Simulation summary

v2-sregTM predicts that AsTe in Fm-3m, #225 has a density of states within about 0.2 eV of the Fermi level of 0.510 states/eV per atom and a mean Fermi velocity of 15.27 10⁵ m/s.
DFT (PBEsol) gives Ti3CoS6 in R3, #146 (R3 order with 45% unlike pairs) a volume of 16.2 Å³/atom.
WC gives Pt3Cu5 in P4mm a density of states within about 0.2 eV of the Fermi level of 0.570 states/eV per atom.
PET-OMAD-S (machine-learned potential) gives InHfZr4N4 in Cm, #8 a formation energy of -1.06 eV/atom.
DFT (PBEsol) predicts that PuCoC2 in Amm2, #38 (+0.75% biaxial strain in the (001) plane) has a lowest optical phonon at the zone centre (negative if imaginary) of 167.8 cm⁻¹.
HSE06 hybrid DFT predicts that CoMn3 in P4/nmm (remark: doubtful: the cell isn't fully relaxed) has a calculated band gap of 0.00 eV.
DFT (PBEsol) gives Co7Ag in P-6m2, #187 (+2.4% uniaxial strain along [11-20], other dimensions held) a density of states within about 0.2 eV of the Fermi level of 0.751 states/eV per atom, a spin polarisation near the Fermi level of -59.32 %, a largest spin moment on one atom of 1.670 μB and a uniaxial stress, positive in tension of 6.867 GPa.
In the lab, GeCl4 (P21/c) at ambient pressure shows a volume of 29.76 Å³/atom (193 K, diffraction). DFT-LDA gives GeCl4 in I-42m, #121 (at 6 GPa) a volume of 20.2 Å³/atom.
HSE06 hybrid DFT gives InGa3As3Sb in P3m1, #156 (on the lattice of InGa3P3Sb) a calculated smallest direct gap of 0.453 eV.
r2SCAN meta-GGA gives chalcopyrite CdSnP2 in I-42d, #122 a volume of 25.5 Å³/atom.
SevenNet-0 (machine-learned potential) predicts that CrTiNbN3 in P3m1, #156 has an elastic constant C44 of 66.19 GPa, a Poisson's ratio (Hill average) of 0.363, a longitudinal speed of sound in a polycrystal of 5.923 km/s, a transverse speed of sound in a polycrystal of 2.747 km/s and an elastic Debye temperature of 429.2 K.
BEEF-vdW predicts that AgCuHgSnTe4 in I-4, #82 (+3% uniaxial strain along [100], other dimensions held) has an energy relative to the unstrained cell of 4.157 meV/atom and a uniaxial stress, positive in tension of 1.313 GPa.
DFT (PBEsol) predicts that LuNiPd3In in R3m, #160 has a density of 11.32 g/cm³, a mean distance to the nearest neighbour of 2.665 Å, a lattice constant a of 5.284 Å, a lattice constant c of 12.16 Å and a mean distance from the Lu site to its 16 nearest neighbours of 3.071 Å.
r2SCAN meta-GGA predicts that Sr3In4O9 in R32 has a formation energy of -2.27 eV/atom.
DFT (PBEsol) gives Mn3IrRhSe8 in Cm (at 2 GPa) (remark: not the ground state) a density of states within about 0.4 eV of the Fermi level of 0.583 states/eV per atom, a spin polarisation near the Fermi level of 6.29 % and a largest spin moment on one atom of 3.590 μB.
DFT-LDA predicts that Co3AuAl4 in P3m1, #156 has a density of states within about 0.2 eV of the Fermi level of 0.855 states/eV per atom, a spin polarisation near the Fermi level of -35.95 % and a largest spin moment on one atom of 1.326 μB.
As measured, Pt (Fm-3m) has a volume of 15.08 Å³/atom (diffraction). DFT (PBEsol) gives Pt in R-3m, #166 a volume of 15.1 Å³/atom.
DFT (PBEsol) predicts that ZrMo2SiC4 in P3m1, #156 (+0.5% biaxial strain in the (11-20) plane) has a density of states within about 0.2 eV of the Fermi level of 0.337 states/eV per atom, an energy relative to the unstrained cell of 0.452 meV/atom and a mean in-plane stress, positive in tension of 1.337 GPa.
DFT-LDA predicts that Sc2TiLaO6 in R3 (remark: doubtful: it includes the strain energy of another functional's geometry) has a formation energy of -3.59 eV/atom.
PET-MAD-S 1.6 (machine-learned potential) gives CdSiH6 in R-3, #148 an elastic constant C44 of 29.26 GPa, a Poisson's ratio (Hill average) of 0.119, a longitudinal speed of sound in a polycrystal of 4.105 km/s, a transverse speed of sound in a polycrystal of 2.699 km/s and an elastic Debye temperature of 403.8 K.
In experiments on MnNiSi (Pnma) at ambient pressure, the saturation moment per atom is 0.773 μB (300 K, at 20 kOe). r2SCAN meta-GGA predicts that MnNiSi in P63/mmc (at 1.5 GPa) has a magnetic moment of 1.18 μB/atom.
DFT (PBEsol) gives Zn5SeTe4 in I-4m2, #119 (remark: without LO-TO splitting) a highest zone-center phonon of 210 cm-1.
DFT (PBEsol) gives CsRbLi2SSe in Amm2, #38 a formation energy of -1.00 eV/atom.
DFT-LDA gives VSn3Se8 in P-3m1, #164 (-2.25% biaxial strain in the (0001) plane) a density of states within about 0.4 eV of the Fermi level of 0.358 states/eV per atom, a spin polarisation near the Fermi level of 49.38 % and a largest spin moment on one atom of 1.229 μB.
r2SCAN meta-GGA predicts that MgTaCo4Ga2 in P4/mmm (+2.25% uniaxial strain along [110], other dimensions held) has a magnetic moment of 0.21 μB/atom.
r2SCAN+D4 gives CO2 in P4_2/mnm, #136 (started as P41212) an energy relative to the Pa-3 structure of 8.78 meV/atom.
r2SCAN meta-GGA gives Cu4ZnCdSi2S4Se4 in P1, #1 (-1% uniaxial strain along [010]) a calculated band gap of 1.11 eV.
PBEsol+DMFT predicts that Sr2RuS4 in I4/mmm, #139 (at 4 GPa) has a largest lasting moment of a d shell in the paramagnet of 0.383 μB, a largest instantaneous moment of a d shell of 1.560 μB and a mass enhancement of the quasiparticles of 1.292.
r2SCAN meta-GGA predicts that PtAg4In in P-6m2 (remark: doubtful: it includes the strain energy of another functional's geometry) has a formation energy of 0.03 eV/atom.
DFT (PBEsol) predicts that LaYNi4Ga2 in P-6m2, #187 (+2.4% biaxial strain in the (0001) plane) has a density of states within about 0.2 eV of the Fermi level of 0.605 states/eV per atom, an energy relative to the unstrained cell of 12.44 meV/atom and a mean in-plane stress, positive in tension of 5.014 GPa.
DFT (PBEsol) predicts that t-LaVO4 (-2% uniaxial strain along [100]) has an energy relative to the unstrained cell of 3.597 meV/atom and a uniaxial stress, positive in tension of -3.820 GPa.
r2SCAN meta-GGA gives TiMo3 in R-3m (+3% biaxial strain in the (11-20) plane, other dimensions held) a mean distance to the nearest neighbour of 2.738 Å, a shortest distance from Mo to its first shell of neighbours of 2.738 Å and a longest distance from Mo to its first shell of neighbours of 2.875 Å.